As measured, YPO4 (I41/amd) has an optical gap of 8.55 eV (powder, 7 K, exciton peak in VUV luminescence excitation spectrum). LC-ωPBE gives xenotime YPO<sub>4</sub> (geometry optimized with r2SCAN) a computed E<sub>g</sub>^dir of 13.82 eV. When Tm2ZnS4 (Pnma) is measured, the band gap is 3.6 eV (olivine type). PBE0 gives olivine Tm<sub>2</sub>ZnS<sub>4</sub> (remark: 4f levels left out) a computed E<sub>g</sub>^dir of 4.08 eV. DFT-HSE06 predicts that wadeite-type K<sub>2</sub>Si<sub>4</sub>O<sub>9</sub> has a computed E<sub>g</sub>^dir of 6.97 eV. r2SCANh predicts that Na<sub>3</sub>MoO<sub>4</sub>Cl (P4/nmm) (geometry optimized with r2SCAN) has a computed E<sub>g</sub>^dir of 5.68 eV. Measurements on BaCuSF (P4/nmm) find a band gap of 3.2 eV (298 K, bulk sample, undoped). DFT-r2SCAN gives BaCuSF (P4/nmm) a computed E<sub>g</sub>^dir of 1.85 eV. Experiment gives ZnSb2O6 (P42/mnm) a band gap of 3.31 eV (single crystal, 295 K, UV-vis absorption edge). HSE06 with spin-orbit coupling gives ordoñezite (ZnSb<sub>2</sub>O<sub>6</sub>) (geometry optimized with r2SCAN) a computed E<sub>g</sub>^dir of 2.77 eV. DFT-PBEsol predicts that double perovskite Ca<sub>2</sub>AlNbO<sub>6</sub> has a computed E<sub>g</sub>^dir of 3.69 eV. r2SCANh gives BaCoF<sub>4</sub> (Cmc2<sub>1</sub>) a computed E<sub>g</sub>^dir of 3.86 eV. Measurements on LaScO3 (Pnma) find a band gap of 6.0 eV (onset of optical conductivity). r2SCAN+D3 predicts that orthorhombic perovskite LaScO<sub>3</sub> has a computed E<sub>g</sub>^dir of 4.51 eV. HISS gives BaZnOS (Cmcm) (on the r2SCAN structure) a computed E<sub>g</sub>^dir of 4.35 eV. HISS predicts that Cs2ZnGe3S8 (P21/c) (on the r2SCAN+rVV10 structure) (remark: it relaxed far from the starting structure) has a computed E<sub>g</sub>^dir of 3.74 eV. As measured, CaMoO4 (I41/a) has a band gap of 3.87 eV (powder, optical band gap). DD-RSH-CAM with spin-orbit coupling predicts that powellite (CaMoO<sub>4</sub>) (geometry optimized with r2SCAN) has a computed E<sub>g</sub>^dir of 6.42 eV.